Q: What does PET-OMat-S (machine-learned potential) give for Al3NAs2 (space group I-4m2)?
A: The volume is 18 Å³/atom.

Q: What does DFT-PBE give for Ni4GeAs8 (space group No. 88)?
A: The magnetic moment is 0.0 μB/atom.

Task: estimate the HSE06@PBE result for Li2ZrWO6 (space group R3) (-3% biaxial strain in the (0001) plane).
Answer: calculated smallest direct gap 5.025 eV

Q: What does rev-vdW-DF2 give for GeBi3SbS7 (space group No. 156)?
A: The volume is 25 Å³/atom.

Q: What does PW91 give for tantalum(III) nitride (space group No. 194)?
A: The density of states within about 0.2 eV of the Fermi level is 0.170 states/eV per atom and the mean Fermi velocity is 4.069 10⁵ m/s.

Task: estimate the MACE-MPA-0 (machine-learned potential) result for Ta3Nb3C2N4 (space group No. 164).
Answer: elastic constant C11 449.8 GPa, elastic constant C12 298.5 GPa, elastic constant C13 281.1 GPa, elastic constant C33 407.8 GPa and elastic constant C44 26.49 GPa

Q: What does r2SCAN+rVV10 give for γ′-AlNi3?
A: The density of states within about 0.2 eV of the Fermi level is 0.573 states/eV per atom, the spin polarisation near the Fermi level is -62.29 % and the largest spin moment on one atom is 0.328 μB.
In the lab, it shows an ordered moment of 0.075 μB (cubic Cu3Au type (L1_2), for Ni, magnetisation).

Task: estimate the DFT-PBE result for Cr3CP (space group No. 63).
Answer: volume 11 Å³/atom

Q: What does DFT (LDA) give for HfZrCl8 (space group No. 3) (under biaxial strain of +2% in the (100) plane)?
A: The electron effective mass is 3.21 m_e.

Task: estimate the DFT-PBEsol result for PbRuO3 (space group Pm-3m).
Answer: magnetic moment 0.2 μB/atom

Task: estimate the hybrid DFT (HSE06) result for Cd2HgF6 (space group Immm).
Answer: calculated band gap 4.0 eV

Q: What does DFT (r2SCAN) give for K2CuCl4 (space group No. 123) (lattice parameters set to K2PdCl4 values)?
A: The calculated band gap is 0.8 eV.